Calculated properties

CoRu$_{4}$ [R-3m, No. 166], (0001) in-plane biaxial strain of -1.2% by PET-OMat-S (machine-learned potential) -> energy relative to the unstrained cell 7.480 meV/atom, mean in-plane stress, positive in tension -7.788 GPa
germanium(IV) sulfide [I-42d, No. 122], uniaxial strain ∥ [110]: +3% by DFT-PBE -> volume 25.8 Å³ per atom [measured: unstrained GeS2 (I-42d): volume = 22.88 Å³/atom (diffraction)]
BeS$_{3}$ [P-42$_{1}$m, No. 113] by DFT-PBEsol -> lowest optical phonon at the zone centre (negative if imaginary) 99.04 cm⁻¹, mean electronic relative permittivity 8.472, long-wavelength refractive index (mean over directions) 2.911
CGeSi$_{3}$ [R3m, No. 160], (0001) in-plane biaxial strain of +3.6% by rev-vdW-DF2 -> density of states within about 0.2 eV of the Fermi level 0.055 states/eV per atom, energy relative to the unstrained cell 26.66 meV/atom, mean in-plane stress, positive in tension 6.643 GPa
Cu$_{2}$InO$_{4}$Sc [C2/m, No. 12], +3% (010) biaxial strain, out-of-plane dimension fixed by DFT-PBEsol -> energy relative to the unstrained cell 25.20 meV/atom, mean in-plane stress, positive in tension 9.850 GPa
AgTi [P4/nmm, No. 129] by DFT-PBE -> density of states within about 0.2 eV of the Fermi level 0.593 states/eV per atom, mean Fermi velocity 4.022 10⁵ m/s
S$_{2}$Se$_{2}$WZr [P3m1, No. 156] by rev-vdW-DF2 -> energy of formation -0.93 eV per atom
Ge$_{2}$HfO$_{8}$Zr [Pm, No. 6] by DFT-r2SCAN (remark: doubtful) -> mean electron mass 0.83 electron masses
CoFe$_{2}$Ni$_{4}$Pt [Pmmm, No. 47] by LAK -> density of states within about 0.2 eV of the Fermi level 0.325 states/eV per atom, spin polarisation near the Fermi level -24.95 %, largest spin moment on one atom 3.212 μB
CN$_{2}$Nb$_{2}$Zr [P-3m1, No. 164] by DFT-r2SCAN -> density of states within about 0.2 eV of the Fermi level 0.366 states/eV per atom
FeGe2 [Fmmm] by DFT-PBEsol -> net moment 0.00 μB per atom
Cl$_{3}$LiTl [Fm-3m, No. 225] by MACE-MPA-0 (machine-learned potential) (remark: without LO-TO splitting) -> top optical phonon 229 cm⁻¹
Al$_{2}$B$_{3}$N$_{5}$ [C2, No. 5] by PBE0@PBE -> calculated band gap 5.25 eV
rosiaite-type nickel(II) antimonate [P-31m, No. 162] by SevenNet-0 (machine-learned potential) -> volume 11.8 Å³ per atom
CdInS2Cl [P2/m] by MACE-MPA-0 (machine-learned potential) -> volume 25.1 Å³ per atom
zinc-blende GeSi by AM05 -> calculated band gap 0.51 eV [measured: Si0.5Ge0.5 (alloy, amorphous): optical gap = 1.43 eV (film, hydrogenated a-Si,Ge:H, about 50 at.% Ge, magnetron sputtered, Tauc plot)]